Calculated properties

ZrTa$_3$Si$_4$ (space group Pmm2, orthorhombic), at 1.5 gigapascals by PBEsol → density of states within about 0.2 eV of the Fermi level 0.445 states/eV per atom
ordered Sn$_{0.5}$Si$_{0.5}$O$_2$ (space group F$\bar{4}$3m, cubic) by SevenNet-l3i5+D3(BJ) (machine-learned potential) → formation energy -1.97 eV per atom
Nb2O5 (space group P2/m) by PBE (remark: doubtful: it includes the strain energy of another functional's geometry) → energy relative to the Pmmn structure 25.39 meV/atom
MgCdInGa3O8 (space group R3m) by PBEsol → volume 11.6 Å³ per atom
Al2PSb (space group P-4m2), -2.4% uniaxial strain along [100] by PBE → lattice constant c 5.935 Å, density 3.457 g/cm³, mean distance to the nearest neighbour 2.478 Å, shortest distance from Al to its first shell of neighbours 2.424 Å, longest distance from Al to its first shell of neighbours 2.633 Å, mean transverse strain 0.580 %
cubic perovskite YAlO$_3$, at 7.5 gigapascals by r2SCAN → volume 9.7 Å³ per atom [lab value: YAlO3 (P63/mmc) at ambient pressure: volume = 12.34 Å³/atom (diffraction)]
ordered Rb$_{0.5}$Na$_{0.5}$HO (space group Pm, monoclinic) by MS2 (remark: doubtful: it includes the strain energy of another functional's geometry) → formation energy -1.24 eV per atom
Sr$_2$RuNbO$_6$ (space group I4/m, tetragonal), -1.5% isotropic strain within the (001) plane by PBE → density of states within about 0.2 eV of the Fermi level 0.329 states/eV per atom, spin polarisation near the Fermi level -87.07 %, largest spin moment on one atom 0.765 μB, energy relative to the unstrained cell 5.579 meV/atom, mean in-plane stress, positive in tension -4.658 GPa
Fe$_3$Co$_2$Ni (space group P$\bar{3}$m1, trigonal) by PBEsol → formation energy 0.02 eV per atom
ordered PtCd$_{0.5}$Zn$_{0.5}$ (space group P4/mmm, tetragonal) by vdW-DF → density of states within about 0.2 eV of the Fermi level 0.218 states/eV per atom, mean Fermi velocity 10.95 10⁵ m/s
monoclinic LaScTa2S8 (space group Cm) by PET-OMat-S (machine-learned potential) → formation energy -1.25 eV per atom
LaAuAl (space group P63/mmc) by r2SCAN → density 8.235 g/cm³, mean distance to the nearest neighbour 2.873 Å, lattice constant a 4.585 Å, lattice constant c 8.038 Å, mean distance from the Al site to its 3 nearest neighbours 2.647 Å
Ge3Si5 (space group Cmm2) by GW (G0W0 from PBEsol) → calculated band gap 0.74 eV
TaIr$_3$ (space group Pm$\bar{3}$m, cubic), with the lattice vectors of FeIr$_3$ by WC → density of states within about 0.2 eV of the Fermi level 0.331 states/eV per atom, mean Fermi velocity 6.575 10⁵ m/s
PbCdSSe (space group P4/mmm) by SevenNet-l3i5 (machine-learned potential) (remark: without LO-TO splitting) → highest zone-center phonon frequency 158 cm⁻¹
NiAg3 (space group P4/mmm), -0.5% uniaxial strain along [110] by EAM (force field) (remark: without LO-TO splitting) → highest zone-center phonon frequency 207 cm⁻¹
ScNbSn$_4$ (space group I422, tetragonal) by PBEsol → density 7.422 g/cm³, mean distance to the nearest neighbour 2.909 Å, lattice constant a 6.998 Å, lattice constant c 5.598 Å, mean distance from the Sn site to its 9 nearest neighbours 3.213 Å
La$_2$Au$_4$GaSb (space group R$\bar{3}$m, rhombohedral), (10$\bar{1}$0) plane strained biaxially by +2.4%, remaining dimensions unchanged by PBEsol → mean distance to the nearest neighbour 2.933 Å, shortest distance from La to its first shell of neighbours 2.985 Å, longest distance from La to its first shell of neighbours 3.669 Å
ordered Ge$_{0.5}$Sn$_{2.5}$N$_4$ (space group Pm, monoclinic) by PBE → bulk modulus 83 GPa
ordered Rb$_{0.5}$K$_{0.5}$Br$_{0.5}$I$_{0.5}$ (space group P4/mmm, tetragonal), +3.6% isotropic strain within the (001) plane by PBE → volume 48.1 Å³ per atom
AgBi$_2$ (space group Cmcm, orthorhombic) by PET-OMat-S (machine-learned potential) → formation energy 0.12 eV per atom
HfZrTiN$_3$ (space group P3m1, trigonal), +1.2% isotropic strain within the (0001) plane by PET-MAD-S 1.6 (machine-learned potential) → energy relative to the unstrained cell 3.731 meV/atom, mean in-plane stress, positive in tension 4.436 GPa
MgTe (space group P6$_3$mc, hexagonal), uniaxial [11$\bar{2}$0] strain of +3% by HSE06@PBE → calculated smallest direct gap 3.146 eV [lab value: unstrained MgTe (F-43m): band gap = 3.5 eV (quoted in the Experimental column of Table 1)]
pyrochlore Y$_2$Ge$_2$O$_7$ (space group Fd$\bar{3}$m, cubic), +2.4% [111] uniaxial strain, lateral dimensions fixed by r2SCAN → mean distance to the nearest neighbour 1.987 Å, shortest distance from Ge to its first shell of neighbours 1.913 Å, longest distance from Ge to its first shell of neighbours 1.953 Å